First-principles data

We ran WC on Al4P3Sb in P3m1 and found that its volume per atom is 22.8 Å³/atom. We ran LDA on ZrS3 in P2_1/m (-3% uniaxial strain along [010]) and found that its volume per atom is 19.1 Å³/atom. When Sc2InGa2N5 in I4mm is calculated with HSE06, the volume per atom is 10.9 Å³/atom. We ran r²SCAN on Cu4As in I4/m (-1.2% uniaxial strain along [110]) and found that its volume per atom is 12.5 Å³/atom. When CoPd5 in P-62m is calculated with SevenNet-0 (machine-learned potential), the volume per atom is 14.9 Å³/atom. When Sc3SeS2 in Immm is calculated with r²SCAN, the volume per atom is 18.6 Å³/atom. We ran SOGGA on B1 CrC (-1.6% biaxial strain in the (110) plane) and found that its volume per atom is 8.0 Å³/atom. When Hf2TiSe3Te3 in P3m1 (at 0.5 GPa) is calculated with rVV10, the volume per atom is 27.1 Å³/atom. We ran optB86b-vdW on Sc3AlO in Cmmm and found that its volume per atom is 16.8 Å³/atom. When Na3IF2 in P-3m1 is calculated with SOGGA11, the volume per atom is 21.7 Å³/atom. When Cd3Hg5S6Se2 in P3m1 is calculated with MACE-MPA-0 (machine-learned potential), the volume per atom is 27.8 Å³/atom. We ran PBEsol on Cd4S3O in Cm and found that its volume per atom is 22.4 Å³/atom. When RhIn2 in Fm-3m is calculated with SCAN, the volume per atom is 20.8 Å³/atom. When Bi2SSe2 in R-3m is calculated with rVV10, the volume per atom is 28.8 Å³/atom. When ScSe in P6_3/mmc is calculated with HSE06, the volume per atom is 20.4 Å³/atom. In experiments on ScSe (Fm-3m), the volume is 20.09 Å³/atom (diffraction). When Nb2VAu9 in P-3m1 is calculated with MACE-MPA-0 (machine-learned potential), the volume per atom is 18.1 Å³/atom. When Li4SrP2 in R-3m is calculated with PET-OMAD-S (machine-learned potential), the volume per atom is 17.3 Å³/atom. When TiTaSb in I4/mmm is calculated with r²SCAN+SOC, the volume per atom is 19.4 Å³/atom. We ran r²SCAN on InB2P2Sb in P3m1 and found that its volume per atom is 18.3 Å³/atom. When Mn2B in I4/mcm (+2% biaxial strain in the (100) plane) is calculated with PBEsol, the volume per atom is 8.7 Å³/atom. When unstrained Mn2B (I4/mcm) is measured, the volume is 9.29 Å³/atom (diffraction). We ran PBEsol on CuAl in P6/mmm and found that its volume per atom is 14.8 Å³/atom. When CuAl (C2/m) is measured, the volume is 14.03 Å³/atom (diffraction). We ran PBEsol on InVO4 in Pnc2 and found that its volume per atom is 11.3 Å³/atom. Experiment gives InVO4 (Cmcm) a volume of 13.53 Å³/atom (diffraction). We ran PBEsol on Cu3AsSe2S2 in Cmm2 and found that its volume per atom is 19.4 Å³/atom. We ran MS-B86bl on TiIr6Rh in Fm-3m and found that its volume per atom is 14.0 Å³/atom. We ran MS1 on K2NaRhH6 in P-3m1 and found that its volume per atom is 16.8 Å³/atom. When Cs2Au2TeSe5 in C2 is calculated with PBEsol, the volume per atom is 31.1 Å³/atom. When Sc4As3S in Cmmm (+1% biaxial strain in the (001) plane) is calculated with PBEsol, the volume per atom is 19.4 Å³/atom. When In2BiSbS6 in Pmn21 is calculated with SOGGA, the volume per atom is 23.0 Å³/atom. When YMn2Al2C in P4/mmm is calculated with MS-PBEl (remark: doubtful), the volume per atom is 14.3 Å³/atom. When Tl3Ga3SeS2Te3 in P1 (at 1 GPa) is calculated with PET-OMAD-S+D3(BJ) (machine-learned potential), the volume per atom is 23.4 Å³/atom. When Ti2VSi2 in P4/mbm is calculated with r²SCAN, the volume per atom is 14.4 Å³/atom. We ran r²SCAN on GaAl3N3P in Cm and found that its volume per atom is 12.9 Å³/atom.